Pt6Mn5Ru (C2/m)
functional: r²SCAN
remark: not the ground state; doubtful
enthalpy of formation: -0.42 eV atom⁻¹

Ti2NiCd5 (I4/mmm)
functional: HSE06
average volume per atom: 18.1 Å^3/atom

BaNiGe2 (Cmcm)
functional: BLYP
remark: doubtful: it includes the strain energy of another functional's geometry
enthalpy of formation: -0.39 eV atom⁻¹

TeO2 (Ima2), +4.5% shear strain between [001] and [100]
functional: PBEsol
harmonic mean of the directional hole effective masses: 1.415 mₑ
E_strain: 1.369 meV atom⁻¹
shear stress: 0.593 GPa

KAgC2 (P42/mmc)
functional: r²SCAN
onset of the high-absorption region (α ≥ 10/μm): 3.205 eV
R(589 nm): 12.13 %
n at 589 nm: 2.069
extinction coefficient at 589 nm: 0.000
n at 193 nm: 1.532
extinction coefficient at 193 nm: 0.594

Ca3ZnO (Pm-3m)
functional: MACE-MPA-0 (machine-learned potential)
isotropic shear modulus μ (Hill approximation): 26.88 GPa
VRH-averaged elastic modulus E: 67.14 GPa
stiffness matrix element C11: 66.05 GPa
stiffness matrix element C12: 33.84 GPa
stiffness matrix element C44: 37.89 GPa
Poisson's ratio νH in the Hill approximation: 0.249

NaAgI6 (P-1), +1.5% biaxial strain in the (001) plane
functional: PBEsol
computed min. direct gap: 0.435 eV

InNi4 (Immm), spins alternating (110) planes
functional: r²SCAN
volumetric mass density: 9.402 g/cc
mean nearest-neighbour (NN) spacing: 2.444 Å

WC-type TaN, (10-10) plane strained biaxially by -3.6%
functional: HSE06
average volume per atom: 10.1 Å^3/atom
experiment: unstrained TaN (P-6m2): volume = 10.78 Å³/atom (diffraction)

K2SiH6 (Fm-3m)
functional: DD-r2SCANH
computed energy band gap: 4.55 eV

TiCr2 (Fd-3m), at p = 8 GPa
functional: r2SCAN-L
density of electronic states g(E) within roughly 0.2 eV on either side of the Fermi level: 0.534 states/eV per atom

Hf2V2C3N (R-3m)
functional: PET-MAD-S 1.6 (machine-learned potential)
lowest Γ-point phonon frequency excluding acoustic modes (imaginary reported as negative): 91.91 cm⁻¹